## orthorhombic VCuK₂S₄ (Fddd)
r2SCAN+rVV10 results
theoretical minimum vertical gap between the valence and conduction bands: 1.66 eV

## orthorhombic V₁₀BaO₁₅ (Cmce)
r2SCAN+U results
theoretical minimum vertical gap between the valence and conduction bands: 0.89 eV

## monoclinic Bi₂AgS₃Cl (P2₁/m)
r2SCAN results
theoretical minimum vertical gap between the valence and conduction bands: 1.52 eV
theoretical band-gap energy (incl. SOC): 0.76 eV

## orthorhombic BiSrO₂I (Cmcm)
r2SCAN results
theoretical minimum vertical gap between the valence and conduction bands: 3.76 eV
theoretical band-gap energy (incl. SOC): 3.14 eV

## Ba2GeP2 (P21/c)
r2SCAN+rVV10 results
theoretical minimum vertical gap between the valence and conduction bands: 0.88 eV

## rhombohedral InS (R3m)
r2SCAN+rVV10 results
theoretical minimum vertical gap between the valence and conduction bands: 1.32 eV
lab value: InS (Pnnm): smallest direct gap = 2.44 eV (single crystal, 300 K, optical measurements)

## InLiSi₂O₆ clinopyroxene
r2SCAN results
theoretical minimum vertical gap between the valence and conduction bands: 4.71 eV

## monoclinic IrNd₂LiO₆ (P2₁/c)
r2SCAN results
remark: 4f levels left out
theoretical minimum vertical gap between the valence and conduction bands: 0.34 eV
theoretical band-gap energy (incl. SOC): 0.37 eV

## monoclinic PdBi₂Li₈O₁₀ (C2/m)
r2SCAN results
theoretical minimum vertical gap between the valence and conduction bands: 1.55 eV
theoretical band-gap energy (incl. SOC): 1.48 eV

## cubic Cu₇LaO₁₂ (Im3̄)
r2SCAN results
theoretical minimum vertical gap between the valence and conduction bands: 0.64 eV

## monoclinic BiCaO₂Cl (P2₁/m)
r2SCAN results
theoretical minimum vertical gap between the valence and conduction bands: 4.30 eV
theoretical band-gap energy (incl. SOC): 3.73 eV

## monoclinic Lu₆BaGe₇O₂₄ (P2₁/m)
r2SCAN results
theoretical minimum vertical gap between the valence and conduction bands: 4.33 eV